Computed values

A (100) film of BeTl2SiTe4 (about 8 Å thick (on the ordered crystal's own axes)) was studied in DFT-PBEsol, where its cell length a equals 6.485 Å, its unit-cell edge length b equals 8.331 Å, its mean NN distance equals 2.675 Å and its vertical height h between the lowest and highest atoms equals 6.828 Å.
Within DFT-r2SCAN, Sc3CoCu2 (No. 65) is found to have a cell length a of 4.552 Å, a unit-cell edge length b of 13.63 Å and a lattice parameter c of 3.190 Å.
Within DFT-r2SCAN, Si substituting for Sn in SrSnGeO5 (C2/c) (1 in 4) is found to have a cell length a of 6.843 Å, a unit-cell edge length b of 9.183 Å, a lattice parameter c of 7.172 Å, an avg. dopant–NN distance (6 neighbors) of 1.831 Å and a volumetric strain based on volume per atom of -4.571 %.
S substituting for Se (site 4 of 4) in Cd3Zn5Se4Te4 (R3m) (1 in 12) was studied in DFT-r2SCAN, where its cell length a equals 4.268 Å, its lattice parameter c equals 84.49 Å, its avg. dopant–NN distance (4 neighbors) equals 2.550 Å and its volumetric strain based on volume per atom equals -0.543 %.
Hf2SSe3 (P3m1) was studied in r²SCAN+D3(BJ), where its cell length a equals 3.718 Å and its lattice parameter c equals 12.23 Å.
A (001)-oriented slab of TiTa2W8 (around 14 Å in thickness, indices relative to the ordered structure's axes) was studied in DFT-PBEsol, where its cell length a equals 3.161 Å, its unit-cell edge length b equals 16.17 Å, its mean NN distance equals 2.676 Å and its vertical height h between the lowest and highest atoms equals 12.57 Å.
Within r²SCAN+rVV10, a Ca atom occupying a Bi lattice site (Ca_Bi) (site 2 of 2) in GeBi4Te7 (No. 164) (1 in every 12 substituted) is found to have a cell length a of 4.355 Å, a lattice parameter c of 24.16 Å, an avg. dopant–NN distance (6 neighbors) of 3.155 Å and a volumetric strain based on volume per atom of -0.738 %.
Within DFT-r2SCAN, Zr2Ni4AlSb (No. 12) is found to have a cell length a of 7.172 Å, a unit-cell edge length b of 4.140 Å, a lattice parameter c of 8.179 Å, a theoretical density of 7.741 g/cm3, a mean NN distance of 2.531 Å and an average distance from Al to its 6 nearest neighbors of 2.477 Å.
SnGe4 (No. 8) was studied in DFT-r2SCAN, where its cell length a equals 13.71 Å, its unit-cell edge length b equals 4.141 Å and its lattice parameter c equals 10.16 Å.
Within DFT-PBEsol, a Pd atom occupying a Co lattice site (Pd_Co) in TiCoNiZn (No. 216) (1 in every 8 substituted) is found to have a cell length a of 5.787 Å, an avg. dopant–NN distance (8 neighbors) of 2.570 Å and a volumetric strain based on volume per atom of 1.555 %.
Within rev-vdW-DF2, a P atom occupying a Se lattice site (P_Se) in In2SeS (No. 187) (12.5% P doping) is found to have a cell length a of 3.994 Å, a lattice parameter c of 16.38 Å, an avg. dopant–NN distance (3 neighbors) of 2.511 Å and a volumetric strain based on volume per atom of -0.328 %.
A Pb atom occupying a Ga lattice site (Pb_Ga) in InGaZnO4 (IGZO) (No. 63) (1 in every 4 substituted) was studied in DFT-r2SCAN, where its cell length a equals 5.826 Å, its unit-cell edge length b equals 9.148 Å, its lattice parameter c equals 6.497 Å, its avg. dopant–NN distance (4 neighbors) equals 2.160 Å and its volumetric strain based on volume per atom equals 3.872 %.
Within DFT-r2SCAN, Co substituting for Mo in A15 Mo3Al (Pm-3n) (8.33% Co) is found to have a cell length a of 4.917 Å, an avg. dopant–NN distance (14 neighbors) of 2.848 Å and a volumetric strain based on volume per atom of -1.765 %.
Ta substituting for Y in YCo2Ga2 (I4/mmm) (1 in 5) was studied in DFT-r2SCAN, where its cell length a equals 3.985 Å, its lattice parameter c equals 9.666 Å, its avg. dopant–NN distance (16 neighbors) equals 3.086 Å and its volumetric strain based on volume per atom equals -3.307 %.
Within DFT-r2SCAN, Nb2MoZn (No. 123) is found to have a cell length a of 3.281 Å and a lattice parameter c of 6.093 Å.
La2NiCuSi4 (Amm2) was studied in DFT-r2SCAN, where its cell length a equals 4.110 Å, its unit-cell edge length b equals 4.251 Å and its lattice parameter c equals 16.78 Å.
Within DFT-r2SCAN, a Si atom occupying a Ga lattice site (Si_Ga) in RuPdGaAl (No. 216) (1 in every 8 substituted) is found to have a cell length a of 6.020 Å, an avg. dopant–NN distance (8 neighbors) of 2.555 Å and a volumetric strain based on volume per atom of -0.333 %.
Within DFT-PBEsol, a Cr atom occupying a Fe lattice site (Cr_Fe) (next to 4 Co, 4 Fe and 4 Pd) in Fe5Co2Pd2Ni (No. 123) (4% Cr doping) (remark: doubtful) is found to have a cell length a of 2.641 Å, a lattice parameter c of 16.98 Å, an avg. dopant–NN distance (12 neighbors) of 2.573 Å and a volumetric strain based on volume per atom of -0.014 %.
A S atom occupying a Se lattice site (S_Se) in AgAlSe2O8 (No. 12) (1 in every 8 substituted) was studied in DFT-r2SCAN, where its cell length a equals 8.071 Å, its unit-cell edge length b equals 5.283 Å, its lattice parameter c equals 7.245 Å, its avg. dopant–NN distance (4 neighbors) equals 1.480 Å and its volumetric strain based on volume per atom equals -0.836 %.
As measured, Bi2O2Te (I4/mmm) has a = 3.98, c = 12.7 Å (tetragonal layered). Bi2O2Te (bismuth oxytelluride) (No. 139) was studied in DFT-r2SCAN, where its cell length a equals 3.992 Å, its lattice parameter c equals 12.80 Å, its theoretical density equals 9.406 g/cm3, its mean NN distance equals 2.564 Å and its average distance from O to its 4 nearest neighbors equals 2.345 Å.
Within r²SCAN+rVV10, W substituting for Nb (site 1 of 2) in NbSe2 (P63/mmc) (6.25% W) is found to have a cell length a of 3.470 Å, a lattice parameter c of 25.11 Å, an avg. dopant–NN distance (6 neighbors) of 2.562 Å and a volumetric strain based on volume per atom of -0.394 %.
Cu2HgSnS2Te2 (No. 5) was studied in DFT-r2SCAN, where its cell length a equals 12.99 Å, its unit-cell edge length b equals 5.903 Å and its lattice parameter c equals 5.924 Å.
Within DFT-r2SCAN, a Zn atom occupying a Si lattice site (Zn_Si) in Ta2Si (ditantalum silicide) (No. 140) (1 in every 8 substituted) is found to have a cell length a of 6.181 Å, a lattice parameter c of 5.047 Å, an avg. dopant–NN distance (10 neighbors) of 2.625 Å and a volumetric strain based on volume per atom of 0.364 %.
A Na atom occupying a Cu lattice site (Na_Cu) in güggenite (MgCu2O3) (25% Na doping) was studied in DFT-r2SCAN, where its cell length a equals 3.975 Å, its unit-cell edge length b equals 9.609 Å, its lattice parameter c equals 3.161 Å, its avg. dopant–NN distance (4 neighbors) equals 2.252 Å and its volumetric strain based on volume per atom equals 0.991 %.